Compound	Symmetry	Case	Method	Remark	Result	experiment
MoReS4	Pmmn	-	PBE	-	density of states within about 0.4 eV of the Fermi level 0.408 states/eV per atom	-
Ga3P2As	#44	(010) face, 5.8-Å-thick slab	LDA	doubtful: the gap is so narrow that the bands may be crossed or inverted	theoretical smallest direct gap 0.833 eV	-
DyNiSb	#216	-	PBEsol	-	lattice constant a 6.272 Å; density 9.234 g/cm³; mean distance to the nearest neighbour 2.716 Å; shortest distance between two atoms 2.716 Å	a = 6.308 Å (diffraction)
Hf2TaC3	#71	-	PET-OMAD-S (machine-learned potential)	-	lowest optical phonon at the zone centre (negative if imaginary) 138.0 cm⁻¹	-
CdZn2S3	#156	Cu_Cd, substituted fraction x = 1/4	PBEsol	-	substitution energy 0.99 eV	-
NaBiO2	I41/amd	-	PBE	-	formation energy -1.34 eV per atom	-
beta-TaNO	P21/c	-	PBE	-	lattice constant a 5.004 Å; lattice constant b 5.062 Å; lattice constant c 5.222 Å; density 10.75 g/cm³; mean distance to the nearest neighbour 2.034 Å; β of the conventional cell 99.72 °	a = 4.968, b = 5.037, c = 5.185 Å (powder, on the paper's own axes)
MgCuP	#62	V_Cu×, pure-element reservoirs, 24-atom supercell	r2SCAN+rVV10	doubtful: it includes the strain energy of another functional's geometry	formation energy 0.38 eV	-
BAlAsBi	#160	(11-20) face, 7.9-Å-thick slab	HSE06@PBE	-	theoretical smallest direct gap 1.387 eV	-
TiZrCN	P4mm	-	PBEsol	-	formation energy -1.40 eV per atom	-
RuCo3Ni2	#47	(110) face, 6.1-Å-thick slab	PBEsol	-	net magnetic moment 1.00 μB per atom	-
Ge10SiCP12	-	2D sheet	SCAN	-	theoretical band gap 1.54 eV	-
SnGeSeTe	R3m	(010) surface, 6.3 Å film	PW91	doubtful: it includes the strain energy of another functional's geometry	surface energy 0.34 J/m²	-
Rb3Cr2Cl9	#194	-	PBE0	-	theoretical widest gap near the Fermi level 4.412 eV; theoretical gap between filled and empty levels 4.412 eV; largest spin moment on one atom 2.732 μB	-
MoTaTe4	#187	Mo_Ta×, 24-atom simulation cell	SCAN	doubtful: the cells may differ in a second way, such as a distortion that only some of them made, so their differences needn't come from the stated change	density of states within about 0.4 eV of the Fermi level 0.312 states/eV per atom	-
cesium tetrabromoaluminate (CsAlBr4)	#62	(001) face, 5.1-Å-thick slab	PBE	-	ionization potential 6.75 eV	-